Calculations on NaAsTeO$_{6}$ in P$\bar{3}$1c, No. 163 with r²SCAN yield a r2SCAN-BTE phonon thermal conductivity at room temperature, maximised over all directions of 18.90 W/m·K.

With r²SCAN, we obtain for K$_{3}$TaO$_{4}$ in Fmm2, No. 42 a r2SCAN-BTE phonon thermal conductivity at room temperature, maximised over all directions of 1.58 W/m·K.

Calculations on HgAl$_{2}$Te$_{4}$ in I$\bar{4}$, No. 82 with r²SCAN yield a r2SCAN-BTE phonon thermal conductivity at room temperature, maximised over all directions of 1.87 W/m·K.

With r²SCAN, we obtain for Sr2Ca2As2O in I4/mmm a r2SCAN-BTE phonon thermal conductivity at room temperature, maximised over all directions of 4.29 W/m·K.

With r²SCAN, we obtain for La$_{3}$Sb$_{5}$O$_{12}$ in I$\bar{4}$3m, No. 217 (temperature: 300, grain: 20) a r2SCAN-BTE phonon thermal conductivity at room temperature, maximised over all directions of 1.69 W/m·K, a Tr(κ$_{L}$)/3 of the isotopically pure material at room temperature (BTE, r2SCAN functional) of 1.69 W/m·K, a fractional four-phonon contribution to the inverse lifetime of heat-carrying phonons at room temperature from Boltzmann transport theory at the r2SCAN level of 9.0 %, a mean free path above which phonons carry half of the heat at room temperature (Boltzmann transport, r²SCAN) of 49.9 nm, a lattice thermal conductivity κ$_{a}$ at room temperature from r2SCAN BTE calculations of 1.69 W/m·K and a κ$_{L}$ along b at room temperature (r2SCAN, phonon BTE) of 1.69 W/m·K.

Calculations on In$_{3}$AlP$_{4}$ in I$\bar{4}$2m, No. 121 (temperature: 300) with r²SCAN yield a r2SCAN-BTE phonon thermal conductivity at room temperature, maximised over all directions of 35.67 W/m·K, a Tr(κ$_{L}$)/3 of the isotopically pure material at room temperature (BTE, r2SCAN functional) of 35.23 W/m·K, a fractional four-phonon contribution to the inverse lifetime of heat-carrying phonons at room temperature from Boltzmann transport theory at the r2SCAN level of 15.5 %, a mean free path above which phonons carry half of the heat at room temperature (Boltzmann transport, r²SCAN) of 575.3 nm, a lattice thermal conductivity κ$_{a}$ at room temperature from r2SCAN BTE calculations of 35.67 W/m·K and a κ$_{L}$ along b at room temperature (r2SCAN, phonon BTE) of 35.67 W/m·K.

With r²SCAN, we obtain for CdGa$_{4}$As$_{4}$S in R3m, No. 160 a r2SCAN-BTE phonon thermal conductivity at room temperature, maximised over all directions of 19.40 W/m·K.

Calculations on CuCd$_{2}$GaTe$_{4}$ in I$\bar{4}$, No. 82 (temperature: 300) with r²SCAN yield a r2SCAN-BTE phonon thermal conductivity at room temperature, maximised over all directions of 5.06 W/m·K, a Tr(κ$_{L}$)/3 of the isotopically pure material at room temperature (BTE, r2SCAN functional) of 4.88 W/m·K, a fractional four-phonon contribution to the inverse lifetime of heat-carrying phonons at room temperature from Boltzmann transport theory at the r2SCAN level of 18.5 %, a mean free path above which phonons carry half of the heat at room temperature (Boltzmann transport, r²SCAN) of 147.5 nm, a lattice thermal conductivity κ$_{a}$ at room temperature from r2SCAN BTE calculations of 5.06 W/m·K and a κ$_{L}$ along b at room temperature (r2SCAN, phonon BTE) of 5.06 W/m·K.

Calculations on PbTa$_{2}$O$_{6}$ in C2/c, No. 15 with r²SCAN yield a r2SCAN-BTE phonon thermal conductivity at room temperature, maximised over all directions of 5.25 W/m·K.

Calculations on scheelite-type YAsO$_{4}$ with r²SCAN yield a r2SCAN-BTE phonon thermal conductivity at room temperature, maximised over all directions of 12.99 W/m·K.

With r2SCAN+rVV10, we obtain for Ho$_{2}$CdS$_{4}$ in Fd$\bar{3}$m, No. 227 a r2SCAN-BTE phonon thermal conductivity at room temperature, maximised over all directions of 5.98 W/m·K.

Calculations on Zn$_{2}$SeS in P3m1, No. 156 with r2SCAN+rVV10 yield a r2SCAN-BTE phonon thermal conductivity at room temperature, maximised over all directions of 18.64 W/m·K.

With r²SCAN, we obtain for Gd$_{3}$GaO$_{6}$ in Cmc2$_{1}$, No. 36 (temperature: 300) (remark: without scattering by spins) a r2SCAN-BTE phonon thermal conductivity at room temperature, maximised over all directions of 6.21 W/m·K, a Tr(κ$_{L}$)/3 of the isotopically pure material at room temperature (BTE, r2SCAN functional) of 5.06 W/m·K, a lattice thermal conductivity κ$_{a}$ at room temperature from r2SCAN BTE calculations of 4.85 W/m·K, a κ$_{L}$ along b at room temperature (r2SCAN, phonon BTE) of 4.07 W/m·K and a lattice thermal conductivity along the c axis at room temperature (BTE, r2SCAN) of 6.21 W/m·K. Experimentally, Gd3GaO6 (Cmc21) has a thermal conductivity of 3.2 W/(m K) (polycrystal, 98% dense, 295 K, laser flash).

Calculations on chalcopyrite MgSnP$_{2}$ with r2SCAN+rVV10 yield a r2SCAN-BTE phonon thermal conductivity at room temperature, maximised over all directions of 20.31 W/m·K.

Calculations on CsPrCdTe$_{3}$ in Cmcm, No. 63 with r2SCAN+rVV10 yield a r2SCAN-BTE phonon thermal conductivity at room temperature, maximised over all directions of 1.37 W/m·K.

With r²SCAN, we obtain for LiAlTe2 in I-42d a r2SCAN-BTE phonon thermal conductivity at room temperature, maximised over all directions of 8.63 W/m·K.